First-principles data

Within DFT-PBE, LiMg3MnTe5 in C2221 is found to have a volume of 32.9 Å³ per atom. CsZnSb in P4/nmm was studied in DFT-r2SCAN, where its volume equals 33.6 Å³ per atom. BiSe2Tl in R-3m was studied in r²SCAN+rVV10, where its volume equals 30.3 Å³ per atom. Within r²SCAN+rVV10, Mn2SSe in Pmc21 is found to have a volume of 22.8 Å³ per atom. Cr3O4 in Immm was studied in r²SCAN+U, where its volume equals 10.4 Å³ per atom. Within r²SCAN+U, Fe2O4Sr in P21/m is found to have a volume of 12.1 Å³ per atom. In the lab, Fe2O4Sr (P21/c) shows a volume of 14.32 Å³/atom (diffraction). Within DFT-PBE, O3PbRb2 in Cmc21 is found to have a volume of 21.4 Å³ per atom. When O3PbRb2 (Cmc21) is measured, the volume is 20.34 Å³/atom (diffraction). Within DFT-r2SCAN, CaCeF6 in Amm2 (no spin) is found to have a volume of 12.7 Å³ per atom. Within DFT-r2SCAN, PtAu7In2 in C2/m (no spin) is found to have a volume of 17.9 Å³ per atom. Within DFT-PBE, HO2Y in P213 is found to have a volume of 11.2 Å³ per atom. Within r²SCAN+U, Cu2Ni2CoO5 in C2/m is found to have a volume of 9.6 Å³ per atom. Cl5Cs2NbS in I4mm was studied in DFT-PBE, where its volume equals 33.8 Å³ per atom.